DFT results

1. TaVMn4Ga2 [I4/mmm]: r2SCAN+rVV10 (remark: doubtful) net moment 1.02 μB per atom
2. MoVS2Se2 [P3m1], 3 GPa: rVV10 net moment 0.14 μB per atom
3. NiAl2S4 [C2/m], using the NiGa2S4 cell parameters: r2SCAN+rVV10 net moment 0.00 μB per atom
4. Y3Co2Ga [P4/mmm]: HLE17 (remark: doubtful) net moment 0.19 μB per atom
5. Ca2Co3Zn [R-3m]: DFT (PBEsol) net moment 0.53 μB per atom
6. Mn2GeS4 [I-42m]: DFT-LDA net moment 0.00 μB per atom
7. MnSeTe [P3m1]: HSE06 hybrid DFT net moment 1.02 μB per atom
8. MnSe [Cmc21]: HSE06 hybrid DFT net moment 0.00 μB per atom
9. V4Se4BrCl3 [Cm]: rVV10 net moment 0.67 μB per atom
10. β-cobalt pyroarsenate: TM net moment 0.55 μB per atom
11. CaMn2Sn2 [I4/mmm], on the lattice of BaMn2Sn2: PBEsol+SOC net moment 0.00 μB per atom
12. FeCoNi2 [P4/mmm], (001) plane strained biaxially by -1%: OFR2 net moment 1.39 μB per atom
13. Mn2CoSn [F-43m], +2.4% strain applied along the [111] axis: optB88-vdW net moment 1.88 μB per atom [experiment: unstrained Mn2CoSn (F-43m): saturation moment per atom = 0.745 μB (polycrystal, 5 K, SQUID)]
14. Sr2MnO3 [Immm], +1% uniaxial strain along [010], other dimensions held: r2SCAN+rVV10 net moment 0.59 μB per atom
15. TaFePtPd [I-4m2], (001) plane strained biaxially by +2%: HSE06 hybrid DFT net moment 0.54 μB per atom
16. SrCoZn6 [P4/mmm]: r2SCAN+rVV10 net moment 0.18 μB per atom